Formula	Space group	Case	Method	Calculated largest spacing between adjacent energy levels near the Fermi level [eV]	Calculated E_LUMO − E_HOMO [eV]	experiment
Zn3MgO4	No. 156	Al_Zn defect (site 3 of 6), 5.56% Al doping	PBE	0.790	0.000	Mg0.25Zn0.75O (alloy, wurtzite, P63mc): band gap 3.8 eV (film, 300 K, optical absorption)
β-lithium phosphate	-	Mg_Li defect (site 1 of 2), substituted fraction x = 1/12	PBEsol	4.595	0.000	undoped Li3PO4 (γ, Pnma): band gap 8.0 eV (single crystal)